First-principles data

Hg2TaBr6 (P-1, No. 2) was studied in r2SCAN+rVV10, where its average volume per atom equals 30.0 A^3/atom.

TaRuAs (F-43m) was studied in DFT-PBE, where its average volume per atom equals 17.7 A^3/atom.

In experiments on RbF (Fm-3m), the volume is 22.43 Å³/atom (diffraction). Within B3LYP, B1 RbF is found to have an average volume per atom of 23.6 A^3/atom.

Li3Sc2Al2B2 (P-6m2, No. 187) was studied in DFT-PBE, where its average volume per atom equals 16.7 A^3/atom.